First-principles data

ZrHf2Ru (P4mm, #99)
functional: DFT (PBEsol)
bulk modulus B0: 138 GPa

CdPtSn2O6 (Cmmm, #65), ε_[001] = -0.75%, uniaxial
functional: TM
volume per atom: 13 Å³ per atom

SrAuLiSi2 (I-4m2, #119)
functional: r2SCAN meta-GGA
volume per atom: 19 Å³ per atom

CaMg2Sb2 (P-3m1), at 6 GPa
functional: PET-OMAD-S (machine-learned potential)
bulk modulus B0: 64 GPa

Hf3C2N (P-3m1, #164)
functional: MACE-MPA-0 (machine-learned potential)
Voigt–Reuss–Hill shear modulus: 190.6 GPa
isotropic Young's modulus in the Voigt–Reuss–Hill (VRH) scheme: 463.9 GPa
elastic tensor component C11: 544.0 GPa
elastic tensor component C12: 157.0 GPa
elastic tensor component C13: 142.6 GPa
elastic tensor component C33: 489.2 GPa

YCuGe (P6_3mc, #186)
functional: DFT-LDA
volume per atom: 18 Å³ per atom

hafnium oxide (HfO2) (C2/m, #12)
functional: OFR2
volume per atom: 14 Å³ per atom
experiment: HfO2 (P21/c): volume = 11.53 Å³/atom (diffraction)

Au2AgSn (Pm, #6), lattice fixed to that of Au2InSn
functional: DFT-LDA
near-Fermi-level density of states (DOS, window half-width ≈ 0.2 eV): 0.373 states/eV per atom
average band velocity magnitude at EF: 8.763 10⁵ m/s

MoMn2Al (Fm-3m, #225), -4.5% equibiaxial strain in (001)
functional: PBEsol+SOC
remark: doubtful
magnetic moment per atom: 0.5 μB per atom

AgCuAl2Te4 (I-4, #82), +2% equibiaxial strain in (100)
functional: r2SCAN meta-GGA
volume per atom: 29 Å³ per atom

ScBS3 (C2/m, #12)
functional: PET-OMAD-S (machine-learned potential)
remark: without LO-TO splitting
ω_max(Γ): 703 cm^-1

Nb3Ni (Pm-3n, #223), lattice fixed to that of Nb3Pt
functional: r2SCAN meta-GGA
magnetic moment per atom: 0.0 μB per atom